Sb4(AsO4)(PO4)3 (Cm, no. 8) was studied in vdW-DF-cx, where its volume equals 13.8 Å3/atom.
MgAl2Si2 (P-3m1, no. 164) was studied in r²SCAN, where its volume equals 19.0 Å3/atom.
Within HSE06+D3, Ho(OH)2Br (P2_1/m, no. 11) is found to have a volume of 12.1 Å3/atom.
Within r²SCANh, B1 HfN is found to have a volume of 11.5 Å3/atom. As measured, it has a volume of 11.53 Å³/atom (diffraction).
Within r²SCANh, ordered Hg0.75Cd0.25Se (Pmn2_1, no. 31) is found to have a volume of 29.1 Å3/atom.
Within r²SCAN+D4, Hf2Se3S3 (Pm) is found to have a volume of 22.7 Å3/atom.
Within r²SCAN+rVV10, NbP (I41md) is found to have a volume of 15.9 Å3/atom.
Ra2TmInSe5 (Cmc21) was studied in r²SCAN+rVV10, where its volume equals 30.9 Å3/atom.